DFT results

Calculations on NbMo3CN3 (P3m1) with HSE yield a density of states within about 0.2 eV of the Fermi level of 0.237 states/eV per atom.

Calculations on PbZn3Se2Te2 (Amm2) (on the lattice of PbCd3Se2Te2) with GGA-PBEsol (remark: doubtful) yield a mean electronic relative permittivity of 10.42 and a long-wavelength refractive index (mean over directions) of 3.228.

Calculations on tetragonal Pt2CuAl (I4/mmm, #139) with GAM (remark: without LO-TO splitting) yield a highest zone-center phonon of 309 cm-1.

With r²SCAN+D3(BJ), we obtain for tetragonal CaInN (P4/nmm, #129) a density of states within about 0.2 eV of the Fermi level of 0.118 states/eV per atom.

Calculations on α-O (at 6 GPa) with Hartree-Fock yield a magnetic moment of 1.00 μB/atom.

With optPBE-vdW, we obtain for ScPdSn (P63mc) (remark: doubtful) a density of states within about 0.2 eV of the Fermi level of 0.830 states/eV per atom.

Calculations on orthorhombic ZrSi3C4 (Amm2, #38) with HSE yield a calculated smallest direct gap of 2.511 eV.

Calculations on monoclinic AlInSi2O7 (C2, #5) with GGA-PBEsol (remark: without LO-TO splitting) yield a highest zone-center phonon of 1069 cm-1.

Calculations on rutile-type ZrO2 (P42/mnm) (at 2 GPa) with HSEsol yield a calculated smallest direct gap of 5.272 eV. In experiments on ZrO2 (monoclinic, P21/c) at ambient pressure, the smallest direct gap is 5.3 eV (electron energy loss spectroscopy).

With PET-MAD-S 1.6 (machine-learned potential), we obtain for MgZnO2 (P4/mmm) (-3% uniaxial strain along [110]) a mean lattice thermal conductivity at 300 K of 17.62 W/(m K), a lattice thermal conductivity across the c axis at 300 K of 19.96 W/(m K), a lattice thermal conductivity along the c axis at 300 K of 12.94 W/(m K) and a mean lattice thermal conductivity at 300 K with a single isotope of each element of 18.13 W/(m K).

With GGA-PBEsol, we obtain for monoclinic SrYScTe4 (P2/m, #10) (+0.8% biaxial strain in the (001) plane) (remark: without LO-TO splitting) a highest zone-center phonon of 219 cm-1.

With r²SCAN, we obtain for triclinic CuHg2InTeS3 (P1, #1) a lowest optical phonon at the zone centre (negative if imaginary) of 28.77 cm⁻¹.

With r²SCAN, we obtain for monoclinic Ba2SeS2 (C2/m, #12) a lattice constant a of 8.108 Å, a lattice constant b of 6.063 Å, a lattice constant c of 6.471 Å, a density of 4.429 g/cm³, a mean distance to the nearest neighbour of 2.821 Å and a β of the conventional cell of 100.0 °.

Calculations on rhombohedral Ti4MoV3C4 (R3m, #160) with GGA-PBEsol (remark: without LO-TO splitting) yield a highest zone-center phonon of 742 cm-1.

With GGA-PBEsol, we obtain for trigonal Ti6O (P-31m, #162) (+1.2% uniaxial strain along [0001]) a calculated band gap of 0.00 eV.

Calculations on monoclinic Li3TaO4 (C2/m, #12) (-1% biaxial strain in the (001) plane) with r²SCAN yield an energy relative to the unstrained cell of 1.392 meV/atom and a mean in-plane stress, positive in tension of -2.355 GPa.